Simulation summary

1. Pd2Si (P-62m), -2% biaxial strain in the (10-10) plane: rev-vdW-DF2 computed bandgap energy 0.00 eV [observed: unstrained Pd2Si (P-62m): band gap = 0 eV (a metal, no gap)]
2. Rb2Al2PbSn (P4mm): DFT-PBEsol n at 589 nm 2.981, n at 193 nm 0.309, k (193 nm) 1.430
3. In (P6₃/mmc, hexagonal): DFT (LDA) volume per atom 24.5 Å^3/atom [observed: In (I4/mmm): volume = 25.49 Å³/atom (diffraction)]
4. C₄H₆O₂Te₂ (P1̄, triclinic): rVV10 (remark: without LO-TO splitting) maximum zone-center phonon frequency (no LO-TO splitting) 3064 cm-1
5. Nb₃Al₂Mo₄ (P3̄m1, trigonal), -3% uniaxial deformation along [11̄00]: DFT-HSE06 ΔE vs. the undeformed cell 7.836 meV/atom, uniaxial stress (tension positive) -5.736 GPa
6. CdPtSn (F-43m), on the lattice of MgPtSn: DFT-HSE06 elastic stiffness constant C44 29.04 GPa, Poisson's ratio (Voigt–Reuss–Hill average) 0.401, longitudinal sound velocity vl (polycrystalline) 3.853 km s⁻¹, aggregate shear-wave velocity VS 1.569 km s⁻¹, elastic-constant Debye temperature TD 192.4 K
7. Fe₂Pt₅Ni₃ (C2/m, monoclinic), +1% uniaxial deformation along [010]: EAM (force field) ΔE vs. the undeformed cell 0.294 meV/atom, uniaxial stress (tension positive) 0.737 GPa
8. Sc4Te3Se (Cmmm): TASK near-Fermi-level density of states (DOS, window half-width ≈ 0.2 eV) 0.600 states/eV per atom